Calculated properties

| compound | symmetry | functional | volume [Å3/atom] | observed |
|---|---|---|---|---|
| dicobalt boride | #140 | rev-vdW-DF2 | 8.6 | volume = 8.85 Å³/atom (diffraction) |